Computed values

Within r2SCAN+rVV10, MnGeSe₄ [C2/m, monoclinic] (opposite spins on successive (010) layers) is found to have a magnetization M of 0.00 Bohr magnetons per atom. Mn₂NiMoO₆ [R3, rhombohedral] was studied in PBEsol (remark: doubtful), where its magnetization M equals 0.72 Bohr magnetons per atom. Within PBEsol, Ti₂MnFeCu₂Al₂ [P4̄m2, tetragonal] (in the Ti₂MnFePt₂Al₂ lattice) is found to have a magnetization M of 0.07 Bohr magnetons per atom. beta-O [R-3m] was studied in HISS, where its magnetization M equals 1.00 Bohr magnetons per atom. Within r2SCAN, SrCaRu₂O₆ [P4/mmm, tetragonal] (in the SrCaSn₂O₆ lattice) is found to have a magnetization M of 0.45 Bohr magnetons per atom. inverse Heusler Fe₂CoGe ((110)-plane biaxial strain: +2%) was studied in r2SCAN, where its magnetization M equals 1.52 Bohr magnetons per atom. In experiments on unstrained Fe2CoGe (F-43m), the saturation moment per atom is 1.25 μB (polycrystal, 5 K, SQUID magnetometry at 5 T). Within PBEsol, CrNbCN [P4/mmm, tetragonal] ((001) in-plane biaxial strain of +2.4%, no out-of-plane cell relaxation) is found to have a magnetization M of 0.00 Bohr magnetons per atom. manganese monoxide [P6₃mc, hexagonal] was studied in LDA, where its magnetization M equals 2.47 Bohr magnetons per atom.